| Formula | Symmetry | System | Method | Calculated energy band gap [eV] | experiment |
|---|---|---|---|---|---|
| CdHg5Se2Te4 | Cm, no. 8 | - | hybrid DFT (HSE06) | 0.0 | - |
| Al2S2Se | I41md | - | evGW0@r2SCAN | 4.8 | - |
| MgPt3O8 | R-3m, no. 166 | - | DFT (PBEsol) | 0.0 | - |
| MoSSe | Cm, no. 8 | +2.25% equibiaxial strain in (100), other strain components zero | HSE06+D3(BJ) | 1.1 | MoSSe (P3m1): optical gap 1.68 eV (film, 1 layer, photoluminescence) |
| Na3TeF | Pm-3m, no. 221 | -1.6% equibiaxial strain in (001) | HSE12+SOC | 3.5 | - |
| Mo7Ir | Pm-3, no. 200 | - | DFT (r2SCAN) | 0.0 | - |
| xenotime-type LuPO4 | - | - | DFT (PBEsol) | 5.9 | optical gap 8.6 eV (host exciton creation energy) |
| FrCsAgAlCl6 | F-43m | - | hybrid DFT (HSE06) | 3.8 | - |
| Ba3MgO | Pm-3m | -2% biaxial strain in the (001) plane | DFT (r2SCAN) | 0.0 | - |
| Pt5Ag3 | R-3m, no. 166 | with the lattice vectors of Pt5Pd3 | hybrid DFT (HSE06) | 0.0 | - |
| RbNa2H3 | Immm, no. 71 | with the lattice vectors of CsNa2H3 | RS-DDH+SOC | 5.2 | - |
| ordered Hf0.5Ti0.5S2 | P-3m1, no. 164 | +2.4% equibiaxial strain in (0001) | HSE06+D3(BJ) | 1.1 | - |
| ordered Si0.1Ge0.9 | Cm, no. 8 | - | HSE12s | 0.9 | - |
| PbCd4SeTe4 | R3m, no. 160 | - | rev-vdW-DF2 | 0.4 | - |
| Hf2Pt2GeSn | R3m, no. 160 | - | DFT (r2SCAN) | 1.1 | - |
| Na2Mg2SbBi | P4mm, no. 99 | - | hybrid DFT (HSE06) | 1.2 | - |
| PtGaF6 | C2/m, no. 12 | - | hybrid DFT (HSE06) | 0.0 | - |
| Ba3As2P4N8O6 | P-1, no. 2 | +2.4% uniaxial strain parallel to [001] | rev-vdW-DF2 | 3.1 | - |
| Zr4Cu | I4/mmm, no. 139 | - | hybrid DFT (HSE06) | 0.0 | - |
| 3R-CuAlO2 | - | - | DFT (LDA) | 2.1 | - |
| MgB2GeN4 | I-42m | +2.4% uniaxial strain along [100] | rev-vdW-DF2 | 3.0 | - |
| montroydite (HgO) | - | +2% equibiaxial strain in (001) | HISS | 3.2 | unstrained HgO (Pnma): band gap 2.2 eV |
| BaLaCuS2Se | Cmcm, no. 63 | - | PBEsol+D3 | 1.2 | - |
| CaGa2Si2 | P6_3/mmc, no. 194 | - | hybrid DFT (HSE06) | 0.0 | - |
| Zr2TiCu2In3 | Amm2, no. 38 | - | optB86b-vdW | 0.0 | - |
| Rb2NaIrCl6 | Fm-3m, no. 225 | - | mBJ | 2.5 | - |
| ordered AlP0.5As0.5 | P-4m2, no. 115 | at 2 gigapascals | HSE12s | 1.8 | - |
| Pd4AuGaP | P4/mmm | - | r2SCAN+D3(BJ) | 0.0 | - |
| MgZrNi2 | Fm-3m, no. 225 | - | vdW-DF2 | 0.0 | - |
| Ag2Ni3In | R-3m, no. 166 | with the lattice vectors of Mg2Ni3In | WC | 0.0 | - |
| LiNO3 | R-3c | - | HSEsol | 5.3 | - |
| wurtzite AlP | - | - | r2SCAN0 | 3.6 | AlP (zincblende, F-43m): band gap 2.52 eV (300 K, indirect) |